Calculated properties

CaC2-type LuC2 (space group I4/mmm); r2SCANh; formation energy -0.29 eV atom⁻¹; vs experimental value: formation enthalpy = -117 kJ/mol (298 K)
LiSr2SbO (space group P4/mmm); DFT-r2SCAN; average effective mass of the heavier carrier 0.19 m_e
K3O(NO2) (space group P-42_1m); r2SCAN+rVV10; K quadrupolar asymmetry parameter ηQ 0.00; magnitude of e²qQ/h for ³⁹K 12.57 MHz
Rb2IrInH6 (space group Fm-3m); r2SCAN+rVV10; total magnetic moment per atom 0.00 μB per atom
ordered KBr0.5Cl2.5 (space group P2_1/c); HSE06, on the structure from r2SCAN+rVV10; optical dielectric constant ε∞ calculated with HSE06 3.01
Y2MgH2 (space group I4/mmm); DFT-r2SCAN; formation energy -0.52 eV atom⁻¹
β-PtO2 (space group Pnnm); Slack's formula on r2SCAN's elastic constants; κL (Slack, 300 K) 11.6 W/(m·K)
SnI2Cl4 (space group C222); DFT-PBE; average volume per atom 51.8 Å^3/atom
KNa2B3O6 (space group P-1); DFT-r2SCAN; total magnetic moment per atom 0.00 μB per atom
TlSeCl (space group P2); r2SCAN+rVV10; total magnetic moment per atom 0.00 μB per atom
KAsF6 (space group P3m1); r2SCAN+rVV10; min ω_opt(Γ) 26 cm^-1; highest zone-centre vibrational frequency including the LO shift 740 cm^-1
YAl3C3 (space group R3m); r2SCAN+rVV10; average volume per atom 12.5 Å^3/atom
Hf2CS MAX phase; DFT-r2SCAN; minimum over directions of the r2SCAN phonon-limited resistivity ρ at 300 K 12.09 μΩ·cm; r2SCAN electrical resistivity anisotropy ratio (max/min) 2.01; Ziman resistivity ρe-ph at T = 77 K (r²SCAN) 1.70 μΩ·cm; phonon-limited temperature coefficient of resistivity α (r2SCAN, 300 K) 0.419 % per K; electron transport lifetime τtr at 300 K (Drude model, r2SCAN) 29.0 fs; intraband plasma energy at the r2SCAN level 3.41 eV
Ca2BeSi3 (space group P3m1); DFT-r2SCAN; formation energy -0.40 eV atom⁻¹
ilmenite CdTiO3 (space group R-3); DFT-r2SCAN; calculated E_gap 3.51 eV; vs experimental value: CdTiO3 (R-3): band gap = 4.0 eV (film, 151.04 nm, UV-Vis transmission)
BaTl3 (space group Cmcm); DFT-r2SCAN; density 9.43 g/cm3; formation energy ΔEcp relative to the most competing phases 4 meV per atom; cohesive energy per atom 2.46 eV atom⁻¹; density of states at the Fermi level 0.55 per eV per atom